When WSTe (space group R3m) (at 1.5 GPa) is calculated with r2SCAN+D3(BJ), the atomic volume is 20.8 Å3/atom.
When halite (common salt) ((110) in-plane biaxial strain of +1.6%) is calculated with PET-OMAD-S (machine-learned potential), the atomic volume is 22.5 Å3/atom. Measurements on unstrained NaCl (Fm-3m) find a volume of 22.19 Å³/atom (diffraction).
We ran r2SCAN+D4 on MgZn3S4 (space group P-43m) and found that its atomic volume is 20.1 Å3/atom.
We ran DFT-LDA on NbIr<sub>2</sub>Al (space group Fm-3m) and found that its atomic volume is 14.8 Å3/atom.